In experiments on unstrained In2O3 (Ia-3), the electronic permittivity is 4.08 (single crystal) and the refractive index is 2.093 (at 589.3 nm, minimum-deviation prism). With r2SCAN+D4, we obtain for Rh2O3(II)-type diindium trioxide (+1.5% axial strain in the [010] direction) a lowest ω_opt(Γ) (< 0 if imaginary) of 97.01 cm⁻¹, an average high-frequency dielectric constant of 4.681 and a long-wavelength index of refraction (isotropic average) of 2.164.
Calculations on Co₂FeZn in P4/mmm with PET-OMat-S (machine-learned potential) yield a lowest ω_opt(Γ) (< 0 if imaginary) of 91.93 cm⁻¹.
With r2SCAN, we obtain for Sr₂PtH₄ in I4/mmm a lowest ω_opt(Γ) (< 0 if imaginary) of 83.53 cm⁻¹, an average high-frequency dielectric constant of 7.758 and a long-wavelength index of refraction (isotropic average) of 2.785.
Calculations on CoPdAs in F4̄3m with PET-OMat-S (machine-learned potential) yield a lowest ω_opt(Γ) (< 0 if imaginary) of 183.8 cm⁻¹.